With GGA-PBEsol, we obtain for LuCr4Cu3O12 (Im-3, No. 204) a calculated energy gap of 0.00 eV.

Calculations on YOF (P6_3/mmc, No. 194) with HSE yield a calculated energy gap of 5.61 eV. Experiment gives YOF (R-3m) a band gap of 7.2 eV (powder).